Calculated properties

When Fe5Pd (P-3m1, No. 164) is calculated with EAM (force field), the C44 is 37.39 GPa, the polycrystalline Poisson's ratio ν (Hill average) is 0.349, the polycrystalline P-wave velocity is 4.520 km/s, the shear sound speed (polycrystalline) is 2.177 km/s and the θ_D from elastic constants is 314.1 K.
When antifluorite dimagnesium plumbide (+1.5% biaxial strain in the (001) plane) is calculated with GGA-PBEsol, the mean atomic volume is 27.5 Å3/atom. Experimentally, unstrained Mg2Pb (Fm-3m) has a volume of 26.62 Å³/atom (diffraction).
We ran GGA-PBE on a sheet of Mn2P2S3Te3 (remark: doubtful) and found that its work function Φ is 4.85 eV.
When NiAs-type cobalt monoarsenide is calculated with r²SCAN, the length of lattice vector a is 3.527 Å, the cell length c is 4.985 Å, the ρ_calc is 8.277 g/cm^3 and the mean NN distance is 2.388 Å. Experiment gives CoAs (Pnma) a density of 8.22 g/cm³ (300 K).
When beta-manganese(IV) oxide (-1.5% biaxial strain in the (001) plane, other dimensions held) is calculated with GGA-PBEsol, the magnetic moment per atom is 0.00 μ_B/atom.
When MgCd2Se3 (P2_1, No. 4) is calculated with GGA-PBEsol (remark: doubtful: it relaxed to a cell whose proportions differ from the given one's by over 8%), the electron effective mass is 0.11 m_e.
We ran SevenNet-l3i5 (machine-learned potential) on Na4OI2 (I4/mmm, No. 139) and found that its minimum optical phonon frequency ω_min at the Γ point (imaginary modes negative) is 52.36 cm⁻¹.
We ran GGA-PBE on MgMnZnN3 (Cc) (+2.4% biaxial strain in the (100) plane) and found that its average DOS within approximately ±0.4 eV of the Fermi level is 0.226 states/eV per atom, its spin polarization around the Fermi energy is 30.58 %, its highest spin magnetic moment among all atomic sites is 1.529 Bohr magnetons, its elastic strain energy is 9.735 meV/atom and its average in-plane normal stress (+ tensile, − compressive) is 5.825 GPa.
When GeSiO4 (I-4m2, No. 119) is calculated with GGA-PBEsol, the mean atomic volume is 9.7 Å3/atom.
When MgCd5S6 (P31m, No. 157) (+1% uniaxial strain along [0001]) is calculated with GGA-PBEsol, the harmonic mean of the directional hole effective masses is 0.402 m_e, the elastic strain energy is 0.452 meV/atom and the uniaxial normal stress (compression negative) is 0.664 GPa.
When Ba3Mg2Ta3Sb10 (Amm2, No. 38) is calculated with GGA-PBE, the average DOS within approximately ±0.4 eV of the Fermi level is 0.661 states/eV per atom.
When strontium zirconium trioxide (Imma, No. 74) is calculated with rev-vdW-DF2, the electron effective mass is 0.61 m_e.
We ran optB86b-vdW on NiPdSi2 (P2_1, No. 4) and found that its density of states at the Fermi level is 0.252 states/eV per atom.
We ran GFN1-xTB (tight binding) on AlGaPAs (Fmm2, No. 42) and found that its mean atomic volume is 22.2 Å3/atom.
When In2GaNAs2 (P3m1, No. 156) is calculated with r²SCAN, the average DOS within approximately ±0.2 eV of the Fermi level is 0.109 states/eV per atom.
We ran HSE on a two-dimensional structure of Bi2Sb4Se3Te6 (+1% biaxial strain in its plane) and found that its VBM depth below vacuum is 5.51 eV.
We ran GGA-PBEsol on LiCu3Al4O8 (C2, No. 5) (-1.5% biaxial strain in the (010) plane) and found that its mean atomic volume is 11.1 Å3/atom.
When fluorite-type Al2Cu (Fm-3m) is calculated with r²SCAN, the mean atomic volume is 15.7 Å3/atom. In experiments on Al2Cu (I4/mcm), the volume is 14.96 Å³/atom (diffraction).
We ran SevenNet-0 (machine-learned potential) on NbW2CN2 (P3m1, No. 156) and found that its compression modulus is 307 GPa.
When CaF2-type cobalt disilicide is calculated with GFN1-xTB (tight binding), the polycrystalline shear modulus in the Voigt-Reuss-Hill approximation is 43.17 GPa, the E_VRH is 119.6 GPa, the C11 is 216.8 GPa, the C12 is 151.9 GPa, the C44 is 52.24 GPa and the polycrystalline Poisson's ratio ν (Hill average) is 0.385. In experiments on it, the Young's modulus is 160 GPa, the C11 is 225 GPa (single crystal, 298 K, ultrasonic), the C12 is 138 GPa (single crystal, 298 K, ultrasonic) and the C44 is 84 GPa (single crystal, 298 K, ultrasonic).
When hexagonal Ni2In (P63/mmc) (at 4 GPa) is calculated with LDA (remark: doubtful: the average over energy may be far from the value at the Fermi level itself, and can even change the other way), the average DOS within approximately ±0.2 eV of the Fermi level is 0.642 states/eV per atom.
We ran PET-OMAD-S (machine-learned potential) on YAl3O6 (R3, No. 146) (+1.6% uniaxial strain along [0001]) and found that its mean atomic volume is 9.7 Å3/atom.
We ran GGA-PBE on La2TiAl3O9 (Cmmm, No. 65) and found that its formation energy from the elements is -2.95 eV atom⁻¹.
When InS (P-6m2) is calculated with LDA, the mean atomic volume is 25.0 Å3/atom. Experimentally, InS (Pnnm) has a volume of 23.29 Å³/atom (diffraction).